Simulation summary

With PBEsol, we obtain for tetragonal Cu2MgS4Sb (I-42m) a bulk modulus of 69 GPa. With r2SCAN+D3(BJ), we obtain for hexagonal PSi (P6_3mc) a volume of 17.7 Å³ per atom. Experiment gives PSi (Cmc21) a volume of 20.64 Å³/atom (293 K, diffraction).